NdBiOS2 (P4/nmm) / vdW-DF3-opt2 / mean atomic volume: 22.2 Å³/atom
AcZnGa₃ (I4mm) / r2SCAN+rVV10 / mean atomic volume: 20.7 Å³/atom
rock-salt zirconium mononitride (Fm3̄m) / r2SCANh / mean atomic volume: 12.0 Å³/atom [measured: volume = 11.99 Å³/atom (diffraction)]
Pd₈Pt₇SnF₄₈ (R3̄) / r2SCAN0 / mean atomic volume: 13.2 Å³/atom
Zn2SnSiN4 (Pc) / r2SCAN+rVV10 / mean atomic volume: 11.7 Å³/atom
Ca₂NiCoSi₄O₁₂ (C2) / r2SCAN+U / mean atomic volume: 11.0 Å³/atom
Ag8PdGa7O16 (C2/m) / r2SCAN meta-GGA / mean atomic volume: 12.2 Å³/atom
EuOBr (europium(III) oxybromide) (P4/nmm) / r2SCAN meta-GGA / mean atomic volume: 21.6 Å³/atom [measured: volume = 20.57 Å³/atom (diffraction)]
Nd₂TeS₂ (Pnma) / r2SCAN+rVV10 / mean atomic volume: 26.3 Å³/atom [measured: Nd2TeS2 (P-3m1): volume = 28.33 Å³/atom (diffraction)]
K₃Ge(OH)S₃·H₂O (P1̄) / r2SCAN+rVV10 / mean atomic volume: 18.7 Å³/atom
BaGaSiH (P3m1) / r2SCAN meta-GGA / mean atomic volume: 20.8 Å³/atom [measured: volume = 21.11 Å³/atom (diffraction)]
MgZrBi (P4/nmm) / DFT (PBEsol) / mean atomic volume: 23.9 Å³/atom
SrBi2O6 (P-31m) / r2SCAN meta-GGA / mean atomic volume: 16.1 Å³/atom [measured: volume = 15.77 Å³/atom (diffraction)]
Na₃TlFe₂O₆ (C2/m) / r2SCAN+U / mean atomic volume: 11.6 Å³/atom
LiAg₃O₂ (Ibam) / HSE06 hybrid DFT / mean atomic volume: 14.3 Å³/atom [measured: volume = 14.10 Å³/atom (diffraction)]
B1-molybdenum mononitride (Fm3̄m), spin polarization neglected / r2SCAN meta-GGA / mean atomic volume: 10.1 Å³/atom [measured: MoN (P63mc): volume = 10.01 Å³/atom (diffraction)]